Simulation summary

| formula | space group | system | measured | theory | atomic volume [Å3/atom] |
|---|---|---|---|---|---|
| WMoSe2Te2 | P3m1, trigonal | - | - | PBE+D3(BJ) | 21.7 |
| TbRhSi3 | I4mm, tetragonal | - | - | PBE | 17.1 |
| AgCu2Pb | F-43m | - | - | PBE | 17.7 |
| aluminium tantalate (AlTaO4) | I41/a, tetragonal | - | AlTaO4 (C2/m): volume 11.73 Å³/atom (diffraction) | MACE-MPA-0 (machine-learned potential) | 9.9 |
| HfTiNb2Si4 | Pm, monoclinic | - | - | PBEsol | 15.3 |
| FeCoNi | P3m1, trigonal | under biaxial strain of +1.5% in the (0001) plane | - | PET-OMat-S (machine-learned potential) | 11.3 |
| Pt3Hg3ZnSn | Pmm2 | - | - | PET-OMat-S (machine-learned potential) | 19.4 |
| CoNi4Si10 | R-3m, rhombohedral | - | - | GFN1-xTB (tight binding) | 14.6 |
| SnSi7 | Cm | - | - | GFN1-xTB (tight binding) | 23.0 |
| CsMgF3 | Pm-3m | - | - | PBE | 15.4 |
| Pt3S2Se4 | C2/m, monoclinic | under biaxial strain of -1.6% in the (001) plane | - | PET-MAD-S 1.6+D3(BJ) (machine-learned potential) | 20.1 |
| L12 TiZn3 | Pm-3m, cubic | uniaxially strained by +1% along [110] | unstrained TiZn3 (Pm-3m): volume 15.20 Å³/atom (diffraction) | LDA | 13.9 |
| InAl3O6 | R32 | -1% biaxial strain in the (0001) plane | - | PBEsol | 9.4 |
| SrCaTa2O6 | Imm2, orthorhombic | - | - | r2SCAN | 12.8 |
| chalcopyrite silver indium diselenide | - | - | volume 27.00 Å³/atom (diffraction) | PBE+D3 | 27.9 |
| CsCl | Pm-3m | - | volume 35.04 Å³/atom (diffraction) | LDA | 31.4 |